DFT-PBE predicts that YIn3N4 in Cmmm (+1.5% biaxial strain in the (100) plane) has a lattice constant a of 6.643 Å, a lattice constant b of 9.603 Å, a lattice constant c of 3.452 Å, a density of 7.381 g/cm³, a mean distance to the nearest neighbour of 2.381 Å and a shortest distance from N to its first shell of neighbours of 2.358 Å.

rev-vdW-DF2 predicts that SnGeSe2 in Pmn21 (+3.6% biaxial strain in the (010) plane) has a lattice constant a of 4.182 Å, a lattice constant b of 11.11 Å, a lattice constant c of 4.606 Å, a density of 5.419 g/cm³, a mean distance to the nearest neighbour of 2.677 Å and a shortest distance from Se to its first shell of neighbours of 2.574 Å.

DFT-PBEsol gives Y4Sc3InN8 in P2/m (+2% uniaxial strain along [001]) a lattice constant a of 5.708 Å, a lattice constant b of 3.314 Å, a lattice constant c of 11.21 Å, a density of 5.697 g/cm³, a mean distance to the nearest neighbour of 2.317 Å and a shortest distance from N to its first shell of neighbours of 2.269 Å.

DFT-PBEsol gives ScCuOTe in Pmm2 (+3% biaxial strain in the (001) plane) a lattice constant a of 3.973 Å, a lattice constant b of 4.192 Å, a lattice constant c of 4.382 Å, a density of 5.735 g/cm³, a mean distance to the nearest neighbour of 2.224 Å and a shortest distance from Te to its first shell of neighbours of 2.566 Å.

DFT-PBE gives ordered W0.5Mo0.5O3 in P4mm (at 4.5 GPa) a lattice constant a of 5.303 Å, a density of 5.598 g/cm³, a mean distance to the nearest neighbour of 1.818 Å, a longest distance from W to its first shell of neighbours of 1.901 Å and a change in volume of -3.521 %.

DFT-PBE predicts that ordered Sn0.2Ge0.1Si0.7 in Cm (+2% isotropic strain within the (010) plane) has a lattice constant a of 21.38 Å, a lattice constant b of 4.008 Å, a lattice constant c of 5.853 Å, a density of 3.486 g/cm³, a mean distance to the nearest neighbour of 2.452 Å and a shortest distance from Si to its first shell of neighbours of 2.407 Å.

DFT-PBEsol gives ordered Ga0.25Al0.75N in P-43m a lattice constant a of 4.407 Å, a density of 4.011 g/cm³, a mean distance to the nearest neighbour of 1.902 Å, a shortest distance from Al to its first shell of neighbours of 1.895 Å and a longest distance from Al to its first shell of neighbours of 1.895 Å.

DFT-PBE gives Cu3Ni in Pmmm (-2.4% isotropic strain within the (001) plane) a lattice constant a of 2.489 Å, a lattice constant b of 3.491 Å, a lattice constant c of 5.237 Å, a density of 9.098 g/cm³, a mean distance to the nearest neighbour of 2.489 Å and a shortest distance from Cu to its first shell of neighbours of 2.489 Å.

DFT-PBEsol gives Ti3NbSi2Ge2 in Pmmm (at 7.5 GPa) a lattice constant a of 3.552 Å, a lattice constant b of 4.355 Å, a lattice constant c of 7.467 Å, a density of 6.295 g/cm³, a mean distance to the nearest neighbour of 2.567 Å and a shortest distance from Ti to its first shell of neighbours of 2.542 Å.

DFT-PBEsol gives Al2GaCu2 in P3m1 (at 4 GPa) a lattice constant a of 4.054 Å, a lattice constant c of 4.911 Å, a density of 5.957 g/cm³, a mean distance to the nearest neighbour of 2.422 Å, a shortest distance from Al to its first shell of neighbours of 2.417 Å and a longest distance from Al to its first shell of neighbours of 2.915 Å.

DFT-PBEsol predicts that HfTi3O8 in C222 has a lattice constant a of 5.400 Å, a lattice constant b of 9.844 Å, a lattice constant c of 5.407 Å, a density of 5.200 g/cm³ and a mean distance to the nearest neighbour of 1.937 Å.

DFT-r2SCAN gives double perovskite strontium nickel molybdate in I4/m a lattice constant a of 5.539 Å, a lattice constant c of 7.923 Å, a density of 5.819 g/cm³, a mean distance to the nearest neighbour of 2.068 Å, a shortest distance from Sr to its first shell of neighbours of 2.616 Å and a longest distance from Sr to its first shell of neighbours of 2.968 Å. Measurements on it find a = 5.549, c = 7.896 Å (diffraction).

DFT-PBEsol gives NiPtIr2Si4 in Pm (-2% isotropic strain within the (001) plane) a lattice constant a of 5.211 Å, a lattice constant b of 3.422 Å, a lattice constant c of 6.096 Å, a density of 11.47 g/cm³, a mean distance to the nearest neighbour of 2.368 Å and a shortest distance from Si to its first shell of neighbours of 2.335 Å.

DFT-PBEsol predicts that V2TiLiO6 in Cm (-0.8% isotropic strain within the (100) plane) has a lattice constant a of 12.44 Å, a lattice constant b of 2.910 Å, a lattice constant c of 5.804 Å, a density of 4.108 g/cm³, a mean distance to the nearest neighbour of 1.935 Å and a shortest distance from Ti to its first shell of neighbours of 1.879 Å.

r2SCAN+rVV10 predicts that Ge3Bi2Te6 in R3m (+1% isotropic strain within the (0001) plane) has a lattice constant a of 4.286 Å, a lattice constant c of 63.96 Å, a density of 6.860 g/cm³, a mean distance to the nearest neighbour of 2.948 Å, a shortest distance from Te to its first shell of neighbours of 2.826 Å and a longest distance from Te to its first shell of neighbours of 3.286 Å. Experimentally, unstrained Ge3Bi2Te6 (R3m) has a density of 7.15 g/cm³ (directly measured density). Experimentally, unstrained Ge3Bi2Te6 (R3m) has a = 4.21, c = 61 Å (diffraction).

DFT-PBE gives VInCs4P4 in I222 a lattice constant a of 6.311 Å, a lattice constant b of 7.964 Å, a lattice constant c of 14.33 Å, a density of 3.788 g/cm³, a mean distance to the nearest neighbour of 2.793 Å and a shortest distance from P to its first shell of neighbours of 2.323 Å.

DFT-PBEsol gives CrB-type CaSi in Cmcm a lattice constant a of 4.481 Å, a lattice constant b of 10.65 Å, a lattice constant c of 3.866 Å, a density of 2.453 g/cm³ and a mean distance to the nearest neighbour of 2.742 Å. As measured, it has a = 4.59, b = 10.795, c = 3.91 Å (diffraction, on the paper's own axes) and a density of 2.39 g/cm³ (orthorhombic, 298 K).

DFT-PBEsol predicts that MgZn3O4 in R3m (+2% uniaxial strain along [1-100]) has a lattice constant a of 3.270 Å, a lattice constant c of 31.36 Å, a density of 4.957 g/cm³, a mean distance to the nearest neighbour of 1.974 Å, a shortest distance from Mg to its first shell of neighbours of 1.967 Å and a longest distance from Mg to its first shell of neighbours of 1.979 Å.

DFT (LDA) predicts that MgSc7 in P-6m2 (-1.2% biaxial strain in the (0001) plane) has a lattice constant a of 6.332 Å, a lattice constant c of 5.063 Å, a density of 3.202 g/cm³, a mean distance to the nearest neighbour of 3.117 Å, a shortest distance from Mg to its first shell of neighbours of 3.132 Å and a longest distance from Mg to its first shell of neighbours of 3.166 Å.

PBE+D3(BJ) gives 3R-WS2 in R3m (+1% uniaxial strain along [0001]) a lattice constant a of 3.156 Å, a lattice constant c of 18.29 Å, a density of 7.832 g/cm³, a mean distance to the nearest neighbour of 2.408 Å, a shortest distance from S to its first shell of neighbours of 2.408 Å and a longest distance from S to its first shell of neighbours of 2.408 Å. In experiments on unstrained WS2 (3R, R3m), a = 3.162, c = 18.35 Å and the density is 7.73 g/cm³.

DFT-PBE predicts that Ti2NiFeO6 in R3 (+2% isotropic strain within the (0001) plane) has a lattice constant a of 5.193 Å, a lattice constant c of 13.64 Å, a density of 4.789 g/cm³, a mean distance to the nearest neighbour of 1.946 Å, a shortest distance from Ni to its first shell of neighbours of 2.089 Å and a longest distance from Ni to its first shell of neighbours of 2.139 Å.

DFT-PBE gives Ni4GeAs8 in I4_1/a a lattice constant a of 11.65 Å and a lattice constant c of 6.692 Å.

DFT-PBE gives NaMoCs2F6 in Fm-3m a lattice constant a of 8.999 Å, a density of 4.545 g/cm³, a mean distance to the nearest neighbour of 2.337 Å, a shortest distance from Mo to its first shell of neighbours of 2.083 Å and a longest distance from Mo to its first shell of neighbours of 2.083 Å.

DFT-r2SCAN gives FeVO3 in R3c a lattice constant a of 5.049 Å, a lattice constant c of 13.58 Å, a density of 5.143 g/cm³, a mean distance to the nearest neighbour of 1.946 Å, a shortest distance from Fe to its first shell of neighbours of 1.990 Å and a longest distance from Fe to its first shell of neighbours of 2.156 Å.

DFT-PBE gives V2ScK2CsO8 in P-3m1 a lattice constant a of 5.867 Å, a lattice constant c of 7.853 Å, a density of 3.447 g/cm³, a mean distance to the nearest neighbour of 2.001 Å, a shortest distance from Cs to its first shell of neighbours of 3.211 Å and a longest distance from Cs to its first shell of neighbours of 3.416 Å.

DFT-PBEsol predicts that Al2AsSb in R3m has a lattice constant a of 4.188 Å, a lattice constant c of 20.58 Å, a density of 3.994 g/cm³ and a mean distance to the nearest neighbour of 2.518 Å.

PBE+D3(BJ) predicts that WMoS2Se2 in P3m1 (-2.4% biaxial strain in the (0001) plane) has a lattice constant a of 3.137 Å, a lattice constant c of 25.05 Å, a density of 7.803 g/cm³, a mean distance to the nearest neighbour of 2.444 Å, a shortest distance from Mo to its first shell of neighbours of 2.389 Å and a longest distance from Mo to its first shell of neighbours of 2.511 Å.

DFT-PBE predicts that SnHfSi2O8 in P2 (-1% isotropic strain within the (010) plane) has a lattice constant a of 5.269 Å, a lattice constant b of 5.438 Å, a lattice constant c of 5.271 Å, a density of 5.965 g/cm³, a mean distance to the nearest neighbour of 1.839 Å and a shortest distance from Si to its first shell of neighbours of 1.792 Å.

DFT-PBE gives Ta2GaScO8 in Imm2 (at 2.5 GPa) a lattice constant a of 6.655 Å, a lattice constant b of 6.720 Å, a lattice constant c of 6.210 Å, a density of 7.229 g/cm³, a mean distance to the nearest neighbour of 1.981 Å and a shortest distance from Ta to its first shell of neighbours of 1.933 Å.

DFT-PBE gives Sc2GaBi3 in P-6m2 (-0.75% biaxial strain in the (11-20) plane) a lattice constant a of 4.649 Å, a lattice constant c of 9.139 Å, a density of 7.559 g/cm³, a mean distance to the nearest neighbour of 2.986 Å, a shortest distance from Bi to its first shell of neighbours of 3.002 Å and a longest distance from Bi to its first shell of neighbours of 3.197 Å.

DFT-PBEsol predicts that clinocervantite (diantimony tetroxide) (uniaxial [001] strain of +0.8%) has a lattice constant a of 12.04 Å, a lattice constant b of 4.860 Å, a lattice constant c of 5.439 Å, a density of 6.632 g/cm³, a mean distance to the nearest neighbour of 2.008 Å and a shortest distance from Sb to its first shell of neighbours of 1.990 Å. In the lab, SbO2 (C2/c) shows a = 12.061, b = 4.836, c = 5.383 Å (single crystal, single-crystal X-ray diffraction, on the paper's own axes). In the lab, unstrained SbO2 (cervantite, Pna21) shows a density of 6.64 g/cm³ (synthetic).

DFT-PBEsol gives C40 VSi2 in P6422 a lattice constant a of 4.535 Å, a lattice constant c of 6.340 Å, a density of 4.726 g/cm³, a mean distance to the nearest neighbour of 2.479 Å and a shortest distance from V to another atom of 2.493 Å. In the lab, it shows a = 4.562 Å (hexagonal) and a density of 4.71 g/cm³ (CrSi2 type, X-ray).